Simulation summary

formula & symmetry & system & theory & remark & result & expt. \\
\hline
C2N2 & Pbca & P = 4 GPa & HSE06+D3 & - & minimum optical phonon frequency ω_min at the Γ point (imaginary modes negative) 73.38 1/cm & - \\
SnPb2S2I2 & C2/m & - & r²SCAN+SOC & - & direction-averaged hole mass mh (harmonic mean) 0.278 m0 & - \\
ScSe & P-6m2 & - & rSCAN & - & E_form -1.74 eV/atom & - \\
Mn3Nb2Si & R-3m & - & r²SCAN+rVV10 & - & density of states N(E) averaged over approximately EF ± 0.2 eV 0.805 states/eV per atom; spin polarization ratio near the Fermi energy 4.56 %; largest on-site spin moment 1.853 μB & - \\
HfNb5Pd2 & Immm & biaxial ε∥ = -1%, (100) plane & r²SCAN & - & a-axis length 3.592 angstrom; cell length b 4.367 angstrom; length of lattice vector c 17.82 angstrom; mass density 10.16 g cm⁻³; mean nearest-neighbour distance 2.769 angstrom; d_min(Pd–first shell) 2.736 angstrom & - \\
ScAgSe2 & P-421m & - & GGA-PBEsol & - & cell volume per atom 20.9 Å³/atom & - \\
1T-PtS2 & - & - & DFT-LDA & doubtful: it relaxed to a cell whose proportions differ from the given one's by over 8%; without LO-TO splitting & highest-frequency Γ mode without LO–TO splitting 338 1/cm & PtS2 (P-3m1): highest zone-centre phonon 343 cm⁻¹ (film, Raman) \\
PbS2Sn & Pm & - & HSE & doubtful: the cells may differ in a second way, such as a distortion that only some of them made, so their differences needn't come from the stated change & calculated energy gap 0.99 eV & PbS2Sn (Pnma): optical gap 1.05 eV \\
CaF2-type Al2Pt & - & +3.38% shear deformation between [001] and [110] & PET-MAD-S 1.6 (machine-learned potential) & - & E_strain 2.392 meV/atom; shear stress σs 1.258 GPa & - \\
Al2Ga3NSb4 & R3m & - & r²SCAN & - & calculated energy gap 0.00 eV & - \\
ordered Cd0.25Zn0.75S0.75Se0.25 & R3m & - & TASK & - & average electron effective mass 0.22 m0 & - \\
Ge3Sb2Se2Te4 & R3m & - & rVV10 & - & density of states N(E) averaged over approximately EF ± 0.4 eV 0.273 states/eV per atom & - \\
CoFeS2 & P-4m2 & fixed MnCoS2 cell & r²SCAN+SOC & - & density of states N(E) averaged over approximately EF ± 0.2 eV 0.404 states/eV per atom & - \\
As4BGa2In & R3m & biaxial ε∥ = -0.8%, (0001) plane & GGA-PBEsol & - & density of states N(E) averaged over approximately EF ± 0.2 eV 0.037 states/eV per atom; E_strain 1.301 meV/atom; mean biaxial stress (tension positive) -1.218 GPa & - \\
α-PbO2-type GeO2 & Pbcn & - & TM & - & calculated energy gap 2.10 eV & GeO2 (rutile, P42/mnm): band gap 4.68 eV \\
Zr3Ge & Pm-3m & - & vdW-DF-C09 & doubtful: it includes the strain energy of another functional's geometry & E_form -0.43 eV/atom & - \\